First-principles data

Q: What does DFT (PBEsol) give for IrSbAs in P21/c?
A: The average volume per atom is 19.6 Å3/atom.

Task: estimate the r2SCAN meta-GGA result for InPt5 in C2/m.
Answer: average volume per atom 15.9 Å3/atom

Q: What does PET-OMat-S (machine-learned potential) give for Pb3SeTe2 in Pmmn?
A: The average volume per atom is 33.6 Å3/atom.

Q: What does MACE-MPA-0 (machine-learned potential) give for Sn3Y4La2O2 in I4/mmm?
A: The average volume per atom is 25.9 Å3/atom.

Q: What does DFT (PBEsol) give for ZnCdSiGeAs4 in I-4?
A: The average volume per atom is 23.1 Å3/atom.

Task: estimate the MACE-MPA-0 (machine-learned potential) result for B2 ZnEr in Pm-3m.
Answer: average volume per atom 22.0 Å3/atom

Task: estimate the DFT (PBEsol) result for InAl2Sb3 in Cmc21.
Answer: average volume per atom 30.9 Å3/atom

Task: estimate the DFT (PBEsol) result for B2NP in Pmc21.
Answer: average volume per atom 8.6 Å3/atom

Q: What does r2SCAN meta-GGA give for SrBi2HfSO5 in P1?
A: The average volume per atom is 17.8 Å3/atom.

Q: What does HSE06 hybrid DFT give for Hg2Zn2TeSe3 in Cm?
A: The average volume per atom is 27.7 Å3/atom.

Q: What does r2SCAN meta-GGA give for InSc2YN4 in P2/m?
A: The average volume per atom is 12.6 Å3/atom.

Task: estimate the PET-OMAD-S (machine-learned potential) result for Cd2Pb4Se5Te in P-3m1.
Answer: average volume per atom 27.1 Å3/atom

Task: estimate the SevenNet-l3i5 (machine-learned potential) result for BiZnTiLa2AsO2 in I212121.
Answer: average volume per atom 21.5 Å3/atom

Q: What does MACE-MPA-0 (machine-learned potential) give for ScYO4 in Cm?
A: The average volume per atom is 12.1 Å3/atom.

Q: What does r2SCAN+D3(BJ) give for VRh3 in Pm-3m?
A: The average volume per atom is 13.3 Å3/atom.
In the lab, it shows a volume of 13.55 Å³/atom (diffraction).

Q: What does DFT-LDA give for PbCN2 in Pnma?
A: The average volume per atom is 14.9 Å3/atom.
Experimentally, PbCN2 (Pna21) has a volume of 15.75 Å³/atom (diffraction).

Task: estimate the PET-OMat-S (machine-learned potential) result for Ag2HPS4 in P1.
Answer: average volume per atom 21.0 Å3/atom

Task: estimate the DFT (PBEsol) result for ScHfN2 in P4/mmm.
Answer: average volume per atom 11.2 Å3/atom

Task: estimate the HSE06 hybrid DFT result for CdTl2Se2 in Pbam.
Answer: average volume per atom 33.0 Å3/atom

Task: estimate the PET-MAD-S 1.6 (machine-learned potential) result for BaCa2Ti3F18 in Immm.
Answer: average volume per atom 19.1 Å3/atom

Task: estimate the PET-OMat-S (machine-learned potential) result for Mg3Se2Te in Cc.
Answer: average volume per atom 29.3 Å3/atom

Q: What does SevenNet-0 (machine-learned potential) give for Ni3Fe in P63/mmc?
A: The average volume per atom is 11.0 Å3/atom.
Experiment gives Ni3Fe (Pm-3m) a volume of 11.14 Å³/atom (diffraction).

Q: What does PET-OMAD-S (machine-learned potential) give for Cd2Pt2SiGe in Pmc21 (remark: doubtful: it relaxed to a cell whose proportions differ from the given one's by over 8%)?
A: The average volume per atom is 17.0 Å3/atom.

Task: estimate the HSE06 hybrid DFT result for AlGa2As2Sb in Imm2.
Answer: average volume per atom 24.9 Å3/atom

Task: estimate the SevenNet-0 (machine-learned potential) result for Ti2AlO5 in Cmcm.
Answer: average volume per atom 11.1 Å3/atom

Q: What does HSE06 hybrid DFT give for Ga2Fe6B in P-62m (remark: doubtful)?
A: The average volume per atom is 12.0 Å3/atom.

Q: What does PET-OMat-S (machine-learned potential) give for SnIn7Pt4Rh2 in Pm?
A: The average volume per atom is 21.5 Å3/atom.

Task: estimate the DFT (PBEsol) result for Mo2TiHf5C4N4 in C2.
Answer: average volume per atom 11.2 Å3/atom

Task: estimate the DFT (PBEsol) result for PdSr2Ba in Cmcm.
Answer: average volume per atom 38.9 Å3/atom

Task: estimate the Stillinger-Weber (force field) result for Cd3SSeTe in Imm2.
Answer: average volume per atom 28.6 Å3/atom

Q: What does r2SCAN meta-GGA give for Au4TiHf3 in Fmm2?
A: The average volume per atom is 18.7 Å3/atom.

Task: estimate the r2SCAN meta-GGA result for GaCd2CuS4 in Cm.
Answer: average volume per atom 21.9 Å3/atom